[r2SCAN+rVV10] 2H-vanadium ditelluride: energy barrier for interlayer sliding = 2.13 meV/Å², sliding barrier ΔE_slide (larger value if there are two inequivalent gaps) = 2.13 meV/Å²
[r2SCAN meta-GGA] cubic sodium tungsten bronze (WNaO3): average volume per atom = 12 Å3/atom; vs observed: volume 11.50 Å³/atom (diffraction)
[r2SCAN meta-GGA] LiAl7O2N6 (P2/m): rigidity modulus = 99 GPa, tensile modulus = 249 GPa
[r2SCAN+U, scaled to measurement] rock-salt magnesium sulfide (Fm-3m, no. 225): Mn²⁺ emission energy (r2SCAN+U) = 1.86 eV
[r2SCAN meta-GGA] Al6Ga5Mg2Li11O24 (P1, no. 1), neutral Vac_Ga defect, Ga-rich: E_form = 9.6 eV
[r2SCAN+rVV10] GeOsSe (Pmn21, no. 31): bulk modulus = 159 GPa
[HSE06 hybrid DFT] Zn4B6O12Se (I-43m, no. 217): calculated band gap = 6.2 eV; vs observed: band gap 4.42 eV (optical)
[r2SCAN+U] Mn6HgO13 (R-3, no. 148): D_calc = 4.89 g/cc, energy relative to competing phases = 51 meV/atom
[HSE06 hybrid DFT] ScSeS (C2/m): calculated band gap = 1.9 eV
[BEEF-vdW] NiSc2Ge6 (Cmce, no. 64), H_i defect: binding energy of a single interstitial H atom = -0.61 eV, excess volume of the cell with one added H atom over the pristine cell = 1.6 Å³, change in total cell magnetisation on addition of one hydrogen atom = 0.00 Bohr magnetons
[r2SCAN meta-GGA] Cr7C5 (C2/m, no. 12): bulk modulus = 224 GPa
[r2SCAN meta-GGA] Sc9GaN9 (P4/mmm) (remark: the magnetic order is undecided): max. atomic moment = 0.07 Bohr magnetons, spontaneous magnetization = 0.01 T, Fermi-level spin polarization magnitude = 15 %
[r2SCAN meta-GGA] iron monoaluminide (P4/mmm, no. 123), neutral Vac_Fe defect: ΔM_tot per vacancy = 1.6 Bohr magnetons
[r2SCAN meta-GGA] Pd4Mg (P213, no. 198), (111) surface: E_surf = 1.5 J/m2
[r2SCAN meta-GGA] Ca9As2Se6 (P-31m, no. 162): D_calc = 3.39 g/cc, energy relative to competing phases = 59 meV/atom, energy of cohesion = 4.32 eV/atom
[r2SCAN meta-GGA] YB3F12 (Fm-3c, no. 226): D_calc = 2.55 g/cc, energy relative to competing phases = 30 meV/atom, energy of cohesion = 5.46 eV/atom
[r2SCAN meta-GGA] Cu2SiO3 (Cmc21): enthalpy of formation = -1.6 eV/atom
[r2SCAN+rVV10] Bi7Rb6Te14 (P-3m1, no. 164), (0001) surface: E_surf = 0.2 J/m2
[r2SCAN meta-GGA] W2TiZrN5 (R3m, no. 160): magnetization M = 0.0 μ_B/atom
[r2SCAN, without spin-orbit coupling, over all directions] Cs3KTe2O6 (P321, no. 150): electron band mass = 1.88 m_e
[r2SCAN meta-GGA] Sc3LiS4 (R-3m, no. 166), (0001) surface: E_surf = 0.5 J/m2
[r2SCAN meta-GGA] Tl3Ni (P42/mnm, no. 136): enthalpy of formation = 0.2 eV/atom
[r2SCAN+rVV10] tantalum ditelluride (P-62c, no. 190): enthalpy of formation = -0.4 eV/atom
[HSE06 hybrid DFT] SnGa4O8 (C2/m, no. 12): average volume per atom = 12 Å3/atom
[GGA-PBEsol] OsY3C (Cmcm, no. 63): magnetization M = 0.0 μ_B/atom
[r2SCAN meta-GGA] Zr2O (P-3m1), (01-12) surface: E_surf = 1.7 J/m2
[derived from a search for surface states (r2SCAN)] cadmium silicon phosphide chalcopyrite (remark: may differ on a face or cut of like energy): fraction of the bulk semilocal band gap retained at the surface = 78 %
[PBEsol, with HSE06's band energies] rubidium cadmium chloride (Pnma, no. 62), carriers: electrons: electron mobility along the highest-mobility axis (full matrix elements) = 37 cm²/(V s), μ(m*_DOS/m_0)^(3/2) for electrons = 7 cm²/(V s), electron transport relaxation time τ_e = 7 fs, thermopower magnitude at an electron density of 10¹⁸ cm⁻³ from the same model = 340 uV/K, percentage of n-type resistivity due to acoustic-phonon scattering, rounded to the nearest 5% = 0.00 %, electron density-of-states effective mass (HSE06) = 0.35 m_e
[r2SCAN+rVV10] AlBaC (R-3m, no. 166), (01-12) surface: E_surf = 0.7 J/m2
[r2SCAN+D4] mercury(II) molybdate (C2/c, no. 15): bulk modulus = 78 GPa
[r2SCAN+rVV10] ZnMg3CaO5 (R3m, no. 160): calculated band gap = 4.2 eV
[r2SCAN meta-GGA] Rh2Hf7B11 (P-3m1, no. 164): E_surf for the lowest-energy termination of the most easily formed face = 1.07 J/m2, Φ (lowest-energy face, lowest-energy termination) = 4.29 eV, rhodium share of the lowest-energy facet viewed down the surface normal = 95 %